Q: What does r²SCAN-L give for Al5P3As2 (R3m) (under biaxial strain of -2.4% in the (0001) plane)?
A: The strain energy is 15.46 meV atom⁻¹ and the mean in-plane stress (negative in compression) is -4.850 GPa.

Task: estimate the HSE06+D3(BJ) result for Bi4SOSe2Cl4 (Cm) (uniaxially strained by +4.5% along [001], zero transverse strain).
Answer: calculated smallest direct gap 2.388 eV

Task: estimate the r2SCAN meta-GGA result for WTi2Si6 (C222).
Answer: lattice parameter a 4.679 Å, b-axis lattice constant 8.119 Å, unit-cell parameter c 6.487 Å, ρ 6.039 g cm⁻³ and nearest-neighbor distance averaged over all atoms 2.534 Å

Task: estimate the DFT (PBEsol) result for AlTa5 (Cmmm).
Answer: lowest optical-branch frequency at the BZ center (negative for an imaginary mode) 66.85 cm-1

Task: estimate the LAK result for ZnRhZr2 (Fm-3m) (remark: doubtful: it includes the strain energy of another functional's geometry).
Answer: E_f -0.44 eV atom⁻¹

Experiment gives WB (I41/amd) a volume of 10.27 Å³/atom (diffraction).
Task: estimate the optB88-vdW result for β-WB (Cmcm).
Answer: cell volume per atom 10.6 Å³ per atom

Task: estimate the HSE03 result for L10 manganese aluminum ((110) biaxial strain, ε∥ = -2.4%, ε⊥ = 0).
Answer: calculated energy gap 0.00 eV

Q: What does r²SCAN+D3(BJ)-ATM give for InYFr2I6 (Fm-3m)?
A: The direction-averaged optical dielectric constant is 3.966, the n∞ (orientational average) is 1.992 and the birefringence (ne − no) is 0.000.

Task: estimate the r2SCAN meta-GGA result for Pb7STe6 (R-3m).
Answer: cell volume per atom 33.6 Å³ per atom

Q: What does DFT (PBEsol) give for AgCu2InSe4 (I-42m)?
A: The cell volume per atom is 23.1 Å³ per atom.

Q: What does TPSS give for CoMnTe (F-43m) (uniaxial strain ε = -3% along [111])?
A: The N(E) within ~0.2 eV of EF is 0.423 states/eV per atom, the average Fermi velocity is 4.603 10⁵ m/s, the spin polarisation in the vicinity of the Fermi level is 99.83 % and the largest atomic spin magnetic moment is 3.563 Bohr magnetons.

Q: What does r2SCAN meta-GGA give for CuLi2 (I4/mmm) (lattice fixed to that of Ag2Cu)?
A: The N(E) within ~0.2 eV of EF is 0.382 states/eV per atom, the average Fermi velocity is 6.952 10⁵ m/s, the Drude ħω_p (rms average over x, y and z) is 6.916 eV, the ab-plane unscreened plasma frequency is 7.357 eV, the ωp ∥ c is 5.936 eV and the direction-averaged ρλ is 9.694 10⁻¹⁶ Ω m².

Q: What does r²SCAN+SOC give for AgScY2 (P4mm)?
A: The cell volume per atom is 26.7 Å³ per atom.

Q: What does PET-MAD-S 1.6 (machine-learned potential) give for PbCd4S3Se2 (C2/m)?
A: The cell volume per atom is 22.5 Å³ per atom.

Q: What does DFT-LDA give for Zn3Al (I4/mmm) (remark: without LO-TO splitting)?
A: The top zone-centre optical mode is 247 cm-1.

Task: estimate the SevenNet-l3i5+D3(BJ) (machine-learned potential) result for Rb2H2Se (C2/c).
Answer: cell volume per atom 25.2 Å³ per atom

Q: What does r2SCAN meta-GGA give for L12-ordered CuAu3 (remark: without LO-TO splitting)?
A: The top zone-centre optical mode is 156 cm-1.

Q: What does SOGGA give for ZrAgAl (P-6m2) (-1.5% uniaxial strain along [0001])?
A: The cell volume per atom is 18.0 Å³ per atom.

Q: What does PBEsol+D3 give for AlNaSe2 (R-3m)?
A: The calculated smallest direct gap is 2.255 eV.

Task: estimate the PBEsol+D3(BJ) result for silver aluminum sulfide (P3m1) (under +3.38% shear between [0001] and [11-20]).
Answer: strain energy 0.823 meV atom⁻¹ and shear stress τ 0.453 GPa

Task: estimate the DFT (PBEsol) result for InBaSr2 (P4mm).
Answer: E_f -0.24 eV atom⁻¹

Q: What does r2SCAN meta-GGA give for MgPb2S2Se (P-3m1)?
A: The lowest optical-branch frequency at the BZ center (negative for an imaginary mode) is 47.10 cm-1, the average lattice thermal conductivity at room temperature is 0.872 W/mK, the lattice thermal conductivity perpendicular to the c axis at room temperature is 0.858 W/mK, the κL along the c axis at room temperature is 0.900 W/mK and the direction-averaged lattice contribution to the thermal conductivity at room temperature with every element isotopically pure is 0.873 W/mK.

Task: estimate the PET-OMat-S (machine-learned potential) result for Sr4GeSeI2 (P2/m) (remark: without LO-TO splitting).
Answer: top zone-centre optical mode 163 cm-1

Task: estimate the r2SCAN meta-GGA result for Zn4Si (I-42m).
Answer: cell volume per atom 16.9 Å³ per atom

Experiment gives HfSiO4 (I41/amd) a thermal conductivity of 11 W/(m K) (polycrystal, 295 K) and a thermal conductivity of 13.3 W/(m K) (polycrystal, 97.6% dense, 303 K, laser flash and hot disk).
Q: What does DFT (PBEsol) give for zircon-type hafnium silicate?
A: The lowest optical-branch frequency at the BZ center (negative for an imaginary mode) is 135.5 cm-1, the average lattice thermal conductivity at room temperature is 19.26 W/mK, the lattice thermal conductivity perpendicular to the c axis at room temperature is 18.72 W/mK, the κL along the c axis at room temperature is 20.33 W/mK and the direction-averaged lattice contribution to the thermal conductivity at room temperature with every element isotopically pure is 19.38 W/mK.

Task: estimate the PET-OMat-S (machine-learned potential) result for Al3In2MgY3La3 (Imm2).
Answer: B0 51 GPa

Q: What does r2SCAN meta-GGA give for BeAg2TiS4 (I-42m) (-1% uniaxial strain along [100])?
A: The cell volume per atom is 20.2 Å³ per atom.

Task: estimate the r2SCAN meta-GGA result for α-tin monosulfide (Pnma) (under biaxial strain of -1% in the (100) plane) (remark: without LO-TO splitting).
Answer: top zone-centre optical mode 293 cm-1

Task: estimate the r2SCAN meta-GGA result for ZnNiPtCd (I-4m2).
Answer: ρ 12.33 g cm⁻³, nearest-neighbor distance averaged over all atoms 2.705 Å, lattice parameter a 3.989 Å, unit-cell parameter c 7.307 Å and average distance from the Cd site to its 12 nearest neighbors 2.743 Å

Q: What does DFT (PBEsol) give for ZnIr3 (P4/mmm)?
A: The E_f is -0.05 eV atom⁻¹.

Task: estimate the DFT (PBEsol) result for MoWCaSrO8 (I-4) (remark: without LO-TO splitting).
Answer: top zone-centre optical mode 906 cm-1

Q: What does CAM-B3LYP give for PtSnTiS6 (P3m1)?
A: The calculated energy gap is 3.52 eV.